DFT results

MS2 run on HfNbCN in P4/mmm finished: density of states within about 0.2 eV of the Fermi level = 0.347 states/eV per atom, mean Fermi velocity = 8.202 10⁵ m/s
PBE run on Hf6FeGa2 in P-62m finished: density of states within about 0.2 eV of the Fermi level = 1.033 states/eV per atom
PBEsol run on Rh2CdSn in Fm-3m, P = 5 GPa finished: density of states within about 0.2 eV of the Fermi level = 0.594 states/eV per atom, mean Fermi velocity = 3.866 10⁵ m/s
PBEsol run on PdNiGe2 in Pmc21, -1.5% uniaxial strain along [010] finished: density of states within about 0.2 eV of the Fermi level = 0.251 states/eV per atom, energy relative to the unstrained cell = 1.349 meV/atom, uniaxial stress, positive in tension = -1.659 GPa
LDA run on AsNbO4 in P-4m2, keeping the SbNbO4 lattice finished: density of states within about 0.2 eV of the Fermi level = 0.054 states/eV per atom
PBE run on TiYAl2O6 in P-3m1, [1-100], [0001] shear strain component = +4.5% (remark: doubtful: the average over energy may be far from the value at the Fermi level itself, and can even change the other way) finished: density of states within about 0.2 eV of the Fermi level = 0.264 states/eV per atom
LDA run on Pt2Cu3Al5 in P4/mmm, under biaxial strain of +1.5% in the (001) plane (remark: doubtful) finished: density of states within about 0.2 eV of the Fermi level = 0.325 states/eV per atom
r2SCAN run on VWSi4 in C2/m, +1% uniaxial strain along [010] finished: density of states within about 0.2 eV of the Fermi level = 0.307 states/eV per atom, energy relative to the unstrained cell = 1.038 meV/atom, uniaxial stress, positive in tension = 2.588 GPa
WC run on Zr2AgNi in P4/mmm finished: density of states within about 0.2 eV of the Fermi level = 1.126 states/eV per atom, mean Fermi velocity = 3.830 10⁵ m/s
optB86b-vdW run on Mn3Fe3Ga2 in C2/m, +1.6% biaxial strain in the (010) plane finished: density of states within about 0.2 eV of the Fermi level = 0.937 states/eV per atom, spin polarisation near the Fermi level = 1.52 %, largest spin moment on one atom = 1.930 μB
PBEsol run on ZrMoSe2Te2 in Cm, ε_[001] = +2%, uniaxial finished: density of states within about 0.2 eV of the Fermi level = 0.571 states/eV per atom
RPBE run on Nb5S8, 2D form, +3.2% in-plane biaxial strain finished: density of states within about 0.2 eV of the Fermi level = 0.460 states/eV per atom
PBEsol run on TaTi3Si4 in Pmmm, under biaxial strain of +1.2% in the (100) plane finished: density of states within about 0.2 eV of the Fermi level = 0.562 states/eV per atom
LDA run on Mn3Ge in Pm-3m finished: density of states within about 0.2 eV of the Fermi level = 1.146 states/eV per atom, mean Fermi velocity = 1.989 10⁵ m/s, spin polarisation near the Fermi level = 63.11 %, largest spin moment on one atom = 1.527 μB [experiment: ordered moment = 0.87 μB (powder, for Mn, saturation magnetisation per Mn)]
GFN1-xTB (tight binding) run on Ag2I3 in R-3c, P = 2 GPa finished: density of states within about 0.2 eV of the Fermi level = 0.921 states/eV per atom
rev-vdW-DF2 run on ordered MnSe0.5Te0.5 in P3m1, keeping the Zn2SeTe lattice (remark: doubtful) finished: density of states within about 0.2 eV of the Fermi level = 0.685 states/eV per atom, spin polarisation near the Fermi level = -54.12 %
LDA run on SnTe in Cmcm, -1.5% [100] uniaxial strain, lateral dimensions fixed (remark: doubtful) finished: density of states within about 0.2 eV of the Fermi level = 0.047 states/eV per atom
r2SCAN run on CuZn2GaSe4 in R3m, +2% biaxial (0001) strain at constant perpendicular cell length finished: density of states within about 0.2 eV of the Fermi level = 0.258 states/eV per atom, energy relative to the unstrained cell = 8.180 meV/atom, mean in-plane stress, positive in tension = 2.734 GPa
MS2 run on ordered Ta0.5Nb0.5S4 in P422 finished: density of states within about 0.2 eV of the Fermi level = 0.234 states/eV per atom
PBE run on SrIn2Ag in P4/mmm finished: density of states within about 0.2 eV of the Fermi level = 0.360 states/eV per atom, mean Fermi velocity = 6.982 10⁵ m/s
revPBE run on IrSn4 in Ccce, under biaxial strain of -1.5% in the (001) plane (remark: doubtful) finished: density of states within about 0.2 eV of the Fermi level = 0.429 states/eV per atom
PBE run on CsLuMn2O6 in P-6m2, P = 6 GPa finished: density of states within about 0.2 eV of the Fermi level = 0.255 states/eV per atom, spin polarisation near the Fermi level = 36.28 %, largest spin moment on one atom = 2.562 μB
PBE run on TiPd2Zn in P4/mmm (remark: doubtful: the k-mesh, or the interpolation on it, may be too coarse) finished: density of states within about 0.2 eV of the Fermi level = 0.948 states/eV per atom, mean Fermi velocity = 2.642 10⁵ m/s
WC run on KLaRu2Se6 in P4/mmm finished: density of states within about 0.2 eV of the Fermi level = 1.119 states/eV per atom, spin polarisation near the Fermi level = -5.74 %, largest spin moment on one atom = 0.549 μB